crystal, space group, system, method, remark, result, experimental value
TaVN2, P-6m2, -, PET-MAD-S 1.6 (machine-learned potential), -, energy of formation -1.35 eV per atom, -
Al3PAsSb, P3m1, "Sn substituting for P, 1 in 4", r2SCAN meta-GGA, -, calculated widest gap near the Fermi level 0.679 eV; calculated gap between filled and empty levels 0.000 eV, -
SnSi, F-43m, -, GFN1-xTB (tight binding), -, bulk modulus 64 GPa, -
chalcopyrite CuInSe2, I-42d, "(110) surface, 6.1 Å film", DFT (PBEsol), -, calculated smallest direct gap 0.952 eV, "bulk CuInSe2 (tetragonal, I-42d): band gap 1.01 eV (direct)"
AlGa₂InO₆, "Cm, no. 8", "Va_O⁰ center (next to 2 Al), 30-atom simulation cell, with respect to the elemental phases", DFT (PBEsol), doubtful: it includes the strain energy of another functional's geometry, defect formation energy 5.54 eV, -
AgLuSe₂, "P2₁2₁2₁, no. 19", "(001) surface plane, thickness t = 6.7 Å", HSE06@PBE, -, ionization potential 6.88 eV, -
Zr₂LaNaO₆, "Imm2, no. 44", "La_Na⁰ center, 40-atom simulation cell, with respect to the elemental phases", r2SCAN meta-GGA, -, defect formation energy -0.22 eV, -
CsCl-type LuMg, -, "Va_Mg⁰ center, 32-atom cell, Mg-rich growth conditions", DFT (PBEsol), doubtful: it includes the strain energy of another functional's geometry, defect formation energy 1.76 eV, -
Cs2HF, R-3m, -, SevenNet-0+D3(BJ) (machine-learned potential), -, volume 30.5 Å³ per atom, -
GeBi₂Te₄, "R3m, no. 160", "two-dimensional (2D) nanosheet, 1-layer", DFT-LDA, doubtful, ionization potential 5.45 eV, -
zinc-blende cadmium(II) oxide, -, -, DFT-LDA, -, lattice constant a 5.015 Å; density 6.764 g/cm³; mean distance to the nearest neighbour 2.171 Å; shortest distance between two atoms 2.171 Å, "CdO (Fm-3m): density 8.15 g/cm³ (293 K, crystalline)"
NbMoS4, Cm, "sheet, 1 layer", r2SCAN+rVV10, -, density of states within about 0.2 eV of the Fermi level 0.440 states/eV per atom, -
Cu₂CaSi₂, "I4/mmm, no. 139", -, DFT (PBE), -, volume 16.3 Å³ per atom, volume 16.32 Å³/atom (diffraction)
Al5P3Sb2, I-4m2, "neutral Al vacancy (site 1 of 3), 30-atom cell", DFT (PBEsol), -, calculated gap between filled and empty levels 0.000 eV, -
YAgCs₂Br₆, "Fm3̄m, no. 225", "Csᵢ⁰ center, 30-atom simulation cell, with respect to the elemental phases", r2SCAN+rVV10, doubtful: it includes the strain energy of another functional's geometry, defect formation energy 1.94 eV, -
NiAs-type chromium(II) telluride, -, -, DFT (PBEsol), -, density of states within about 0.4 eV of the Fermi level 0.677 states/eV per atom; spin polarisation near the Fermi level 33.12 %; largest spin moment on one atom 3.263 μB, "ordered moment 2.45 μB (NiAs type, for Cr)"
Ga2S3, R-3c, -, PBE+D2, -, calculated band gap 0.29 eV, Ga2S3 (Cc): band gap 3.2 eV
CoMnP, "Pnma, no. 62", -, DFT (PBE), -, density of states within about 0.4 eV of the Fermi level 0.510 states/eV per atom; spin polarisation near the Fermi level -16.88 %; largest spin moment on one atom 2.536 μB, -
LaPd2P2, Fmmm, -, r2SCAN meta-GGA, -, calculated band gap 0.00 eV, -
hafnium zirconate (HfZrO₄), "Pc, no. 7", "(010) surface plane, thickness t = 15.7 Å", DFT (PBEsol), -, electron affinity 3.55 eV, -
potassium metal (K), -, "(0001)-oriented film, thickness of about 8 Å, with substitution of the outermost K by Na", r2SCAN+D3(BJ), -, work function 2.68 eV, -
dhcp Al, P63/mmc, "(0001) surface, 16.5 Å film", PBEsol+D3(BJ), -, calculated band gap 0.00 eV, "bulk Al (phase not stated): band gap 0 eV (a metal, no gap)"
HgCs₂GeCl₆, "Amm2, no. 38", "Cuᵢ⁰ center, 30 atoms/cell", DFT (PBEsol), -, largest shift of a host atom 0.419 Å, -
HfVS4, P2/m, -, PBE+D3(BJ), -, lattice constant a 5.584 Å; lattice constant b 3.407 Å; lattice constant c 5.920 Å; density 5.274 g/cm³; mean distance to the nearest neighbour 2.411 Å; mean distance from Hf to its 6 nearest neighbours 2.504 Å, -